Calculated properties

At the DFT-r2SCAN level, PbAl$_{2}$O$_{4}$ (P1) shows a volume of 15.0 Å³ per atom. Experiment gives PbAl2O4 (P1) a volume of 14.14 Å³/atom (diffraction). According to DFT-r2SCAN, BaMg2Si2 (I4/mmm) has a volume of 23.9 Å³ per atom. As measured, it has a volume of 23.98 Å³/atom (diffraction). According to DFT-r2SCAN, CdP$_{2}$H (P2/c) has a volume of 20.6 Å³ per atom. At the DFT-PBEsol level, Ba$_{4}$IrPb$_{12}$ (Im$\bar{3}$m) shows a volume of 30.6 Å³ per atom. According to r²SCANh, Sb$_{32}$O$_{47}$Te (P1) has a volume of 18.3 Å³ per atom. According to DFT-r2SCAN, HfMoO4 (I41md) has a volume of 12.0 Å³ per atom. At the r²SCAN+rVV10 level, InNbO$_{3}$ (P2$_{1}$/c) shows a volume of 14.2 Å³ per atom. At the DFT-r2SCAN level, MgRuSi (P-62m) shows a volume of 14.5 Å³ per atom. At the DFT-r2SCAN level, HfTaN2 (P63/mmc) shows a volume of 11.1 Å³ per atom. At the r²SCAN+U level, BiNi2O2(PO4) (Cmcm) shows a volume of 12.0 Å³ per atom. At the DFT-r2SCAN level, Ho$_{2}$ScNi$_{2}$ (R$\bar{3}$) shows a volume of 20.4 Å³ per atom. At the r²SCAN+U level, Li$_{2}$CaTiO$_{4}$ (I$\bar{4}$2m) shows a volume of 11.1 Å³ per atom. At the DFT-PBEsol level, Ta$_{8}$Pt$_{2}$C$_{7}$ (P$\bar{3}$m1) shows a volume of 12.0 Å³ per atom. According to DFT-r2SCAN, YAl3C3 (R3m) has a volume of 12.5 Å³ per atom. According to DFT-HSE06, Ba$_{3}$SrCa$_{2}$Mo$_{2}$O$_{12}$ (P$\bar{4}$m2) has a volume of 14.5 Å³ per atom. According to DFT-r2SCAN, Fe$_{8}$Ga (I4/mmm) has a volume of 11.9 Å³ per atom.